Calculated properties

ReSTe (R3m) | rVV10 (remark: doubtful: it includes the strain energy of another functional's geometry) | formation energy from the elements 0.08 eV per atom
ZrTiI8 (C2), (100) biaxial strain, ε = -1% | LDA | theoretical Eg^dir 1.069 eV
LuAuGe (P63mc), on the lattice of ScAuGe | PBEsol | theoretical bandgap 0.00 eV
rock-salt KBr | PBE (remark: without LO-TO splitting) | highest optical phonon frequency at Γ 100 1/cm; vs lab value: KBr (Fm-3m): highest zone-centre phonon 115 cm⁻¹ (film, far-infrared transmission)